First-principles data

Crystal  Symmetry  System  Method  Volume [Å³ per atom]  experiment
orthorhombic NbTaO₅  Pmc2₁, no. 26  (010) in-plane biaxial strain of +3%  r2SCAN  18  -
ZrWO5  I4mm  at 1.5 GPa  PBEsol  19  -
trigonal TiHf₂Se₆  P3̄m1, no. 164  -  r2SCAN+D3(BJ)  24  -
LiCuS  F-43m  -  PET-OMAD-S (machine-learned potential)  14  -
galena (PbS)  Fm3̄m, no. 225  -  SevenNet-0 (machine-learned potential)  27  volume 25.86 Å³/atom (120 K, diffraction)
lautite (CuAsS)  -  (001) in-plane biaxial strain of +2.25%  PBEsol  19  unstrained CuAsS (Pnma): volume 19.35 Å³/atom (298 K, diffraction)
orthorhombic Ga₃PAs₂  Imm2, no. 44  -  PBEsol  22  -
monoclinic ordered Mg₀.₃₇₅Cd₀.₁₂₅Zn₀.₅O  Pm, no. 6  at a pressure of 12 GPa  PET-OMAD-S+D3(BJ) (machine-learned potential)  11  -
full-Heusler SnCo₂Ti  -  -  LDA  13  volume 13.96 Å³/atom (diffraction)
tetragonal ordered Mg₀.₅Hg₀.₅I₂  P4̄m2, no. 115  (001) in-plane biaxial strain of +1.5%  CHGNet 0.3.0+D3(BJ) (machine-learned potential)  39  -
tetragonal TiSr₂N₂F₂  I4/mmm, no. 139  at a pressure of 10 GPa  PBE  14  -
MgCu2  Fd-3m  -1.5% biaxial strain in the (111) plane  EAM (force field)  15  unstrained MgCu2 (Fd-3m): volume 14.42 Å³/atom (diffraction)
cubic Cr₄AlCuS₈  F4̄3m, no. 216  (111) in-plane biaxial strain of -2%  PET-OMat-S (machine-learned potential)  17  -
orthorhombic In₈AuSb  C222, no. 21  -  r2SCAN  26  -
monoclinic In₂Ge₂O₇  -  at a pressure of 2.5 GPa  PBE  13  In2Ge2O7 (C2/m) at ambient pressure: volume 12.54 Å³/atom (diffraction)
monoclinic Al₅Co₂Ru₃  P2/m, no. 10  +1.5% uniaxial deformation along [100]  PBE  13  -
hexagonal BiGa₂Cl  P6̄m2, no. 187  -  optB88-vdW  30  -
α-WO₃  P4/nmm, no. 129  -  WC  14  volume 13.83 Å³/atom (diffraction)
MnFeNi6  P4/mmm  at 2.5 GPa  MEAM (force field)  11  -
orthorhombic ZnSiO₃  Ibam, no. 72  -0.5% uniaxial deformation along [010]  PBEsol  14  unstrained ZnSiO3 (C2/c): volume 11.05 Å³/atom (diffraction)
antiperovskite PtCr₃N  -  non-spin-polarized  PBE  11  -
chalcopyrite MgSiN₂  -  at a pressure of 7.5 GPa  PBEsol  10  -
CoNiSi4  P4/mmm  +1% biaxial strain in the (001) plane  GFN1-xTB (tight binding)  14  -
trigonal ordered Si₀.₀₆₂₅Ge₀.₉₃₇₅  P3m1, no. 156  (0001) in-plane biaxial strain of +1%  PBEsol  23  -